{"compound": "Pd3Si", "space_group": "Pm-3m", "system": "with the lattice vectors of Ni3Si", "method": "DFT (r2SCAN)", "DOS within ~0.2 eV of E_F [states/eV per atom]": 0.227, "mean Fermi speed [10⁵ m/s]": 3.354}
{"compound": "Ba3La4O9", "space_group": "R-3", "method": "DFT (PBEsol)", "lowest optical-branch frequency at the BZ center (negative for an imaginary mode) [cm-1]": -189.2, "average electronic part of the relative permittivity": 4.412, "directionally averaged long-wavelength refractive index": 2.101, "refractive index difference n_e − n_o": 0.025}
{"compound": "NiPtAg2O4", "space_group": "P2/m", "system": "ε_[010] = +1.5%, uniaxial", "method": "DSH", "calculated lowest direct band-gap energy E_dir [eV]": 2.507}
{"compound": "Y2FeZnC", "space_group": "P4/mmm", "method": "PET-OMat-S (machine-learned potential)", "Hill shear modulus [GPa]": 56.58, "Young's modulus (Voigt–Reuss–Hill average) [GPa]": 143.2, "elastic constant C11 [GPa]": 207.2, "elastic constant C12 [GPa]": 25.22, "elastic constant C13 [GPa]": 39.55, "elastic constant C33 [GPa]": 313.2}
{"compound": "W2B", "space_group": "I4/mcm", "method": "hybrid DFT (HSE06)", "V/N [Å³ per atom]": 12.2, "expt.": "volume 12.26 Å³/atom (diffraction)"}
{"compound": "AgCu", "space_group": "Pm-3m", "method": "hybrid DFT (HSE06)", "V/N [Å³ per atom]": 15.0}
{"compound": "Ca5Mg", "space_group": "P4/mmm", "method": "DFT (LDA)", "remark": "doubtful: it includes the strain energy of another functional's geometry", "formation energy from the elements [eV per atom]": 0.00}
{"compound": "Hf2Nb2Ga", "space_group": "I4/mmm", "method": "PBEsol+DMFT", "maximum dynamically screened moment of a d shell in the paramagnetic state [μ_B]": 0.118, "maximum instantaneous local moment of a d shell [μ_B]": 1.734, "quasiparticle mass enhancement 1/Z": 1.055}
{"compound": "NbPt4", "space_group": "I4/m", "method": "DFT (r2SCAN)", "unit cell dimension a [Å]": 6.304, "unit cell dimension c [Å]": 3.929, "ρ_calc [g/cm³]": 18.58, "mean nearest-neighbour distance [Å]": 2.776}
{"compound": "BaMgB2O5", "space_group": "C2", "method": "DFT (PBEsol)", "lowest optical-branch frequency at the BZ center (negative for an imaginary mode) [cm-1]": 105.9, "average electronic part of the relative permittivity": 2.901, "directionally averaged long-wavelength refractive index": 1.703}
{"compound": "PbHg3ZnTe5", "space_group": "R3m", "method": "DFT (LDA)", "remark": "doubtful: the gap is so narrow that the bands may be inverted", "directionally averaged hole effective mass (harmonic mean) [m_e]": 0.124}
{"compound": "Pb4Sn2S2Te3Se", "space_group": "C2", "method": "DFT (r2SCAN)", "V/N [Å³ per atom]": 30.8}
{"compound": "TiZrGe", "space_group": "P4/nmm", "method": "PET-OMat-S (machine-learned potential)", "elastic constant C11 [GPa]": 122.1, "elastic constant C12 [GPa]": 143.5, "elastic constant C13 [GPa]": 59.00, "elastic constant C33 [GPa]": 253.2, "elastic constant C44 [GPa]": 48.04}
{"compound": "Sr3CaSO3", "space_group": "Amm2", "method": "MS-PBEl", "V/N [Å³ per atom]": 19.5}
{"compound": "Sc4Ir3", "space_group": "R-3m", "method": "hybrid DFT (HSE06)", "remark": "doubtful: it includes the strain energy of another functional's geometry", "formation energy from the elements [eV per atom]": -1.06}
{"compound": "La2PtAu", "space_group": "Amm2", "method": "DFT (PBEsol)", "compression modulus [GPa]": 84}
{"compound": "Sr2Fe2OS2Br2", "space_group": "I4/mmm", "method": "DFT (PBEsol)", "total magnetic moment per atom [μB per atom]": 0.84}
{"compound": "BaPt2Zn3", "space_group": "P6/mmm", "method": "DFT (PBEsol)", "resistivity–mean free path product in the basal plane [10⁻¹⁶ Ω m²]": 20.62, "out-of-plane (c-axis) ρλ product [10⁻¹⁶ Ω m²]": 8.425, "Poisson's ratio from the Hill-averaged bulk and shear moduli": 0.336, "longitudinal wave velocity of the polycrystalline aggregate [km/s]": 3.731, "polycrystalline transverse sound velocity [km/s]": 1.855, "elastic-constant Debye temperature T_D [K]": 232.2}
{"compound": "CuZn2Ga", "space_group": "P6_3/mmc", "method": "DFT (PBEsol)", "remark": "without LO-TO splitting", "top zone-centre optical mode [cm-1]": 230}
{"compound": "RbMgInBr6", "space_group": "P312", "method": "DFT (PBEsol)", "remark": "doubtful", "directionally averaged hole effective mass (harmonic mean) [m_e]": 1.558}
{"compound": "PbSn3Se4", "space_group": "Cmmm", "method": "DFT (r2SCAN)", "formation energy from the elements [eV per atom]": -0.48}
{"compound": "SrSc2Se4", "space_group": "Fd-3m", "system": "with the lattice vectors of SrLu2Se4", "method": "hybrid DFT (HSE06)", "calculated bandgap energy [eV]": 2.70}
{"compound": "Na2HgSiTe4", "space_group": "I-42m", "method": "HISS", "V/N [Å³ per atom]": 35.1}
{"compound": "Ag2Ga2S3Te", "space_group": "C2", "method": "DFT (PBEsol)", "compression modulus [GPa]": 63}
{"compound": "Ag2Zn2In2TeSe5", "space_group": "P1", "method": "DFT (PBEsol)", "V/N [Å³ per atom]": 26.5}
{"compound": "WPd2Ag", "space_group": "P4/mmm", "system": "-0.75% biaxial strain in the (001) plane", "method": "LDA+SOC", "DOS within ~0.2 eV of E_F [states/eV per atom]": 0.513, "mean Fermi speed [10⁵ m/s]": 5.121}
{"compound": "Ba2Y2LiAg3", "space_group": "I4mm", "method": "DFT (r2SCAN)", "V/N [Å³ per atom]": 29.0}
{"compound": "MgCd2Sc6Zn3", "space_group": "Cmmm", "method": "DFT (r2SCAN)", "DOS within ~0.4 eV of E_F [states/eV per atom]": 0.776, "maximum zone-centre phonon frequency ω_max of the modelled cell [cm-1]": 270.1, "mixing enthalpy with respect to P4/mmm MgSc2Zn and P4/mmm CdSc2Zn [meV per atom]": -3.904}
{"compound": "CaOCl", "space_group": "C2/m", "method": "r²SCAN+D3(BJ)", "unit cell dimension a [Å]": 6.174, "length of lattice vector b [Å]": 4.378, "unit cell dimension c [Å]": 8.555, "ρ_calc [g/cm³]": 2.633, "mean nearest-neighbour distance [Å]": 2.189, "average distance from Cl to its 3 nearest neighbors [Å]": 2.719}
{"compound": "TiSn", "space_group": "P6_3/mmc", "system": "with the lattice vectors of TiGe", "method": "TM", "calculated bandgap energy [eV]": 0.00}
{"compound": "MgCd2ZnSe4", "space_group": "Amm2", "method": "DFT (r2SCAN)", "ρ_calc [g/cm³]": 4.924, "mean nearest-neighbour distance [Å]": 2.535, "unit cell dimension a [Å]": 4.214, "length of lattice vector b [Å]": 8.441, "unit cell dimension c [Å]": 11.95, "mean Se-site bond distance (CN = 4) [Å]": 2.586}
{"compound": "CaAuO2", "space_group": "C2/m", "method": "PET-OMAD-S (machine-learned potential)", "remark": "without LO-TO splitting", "top zone-centre optical mode [cm-1]": 584}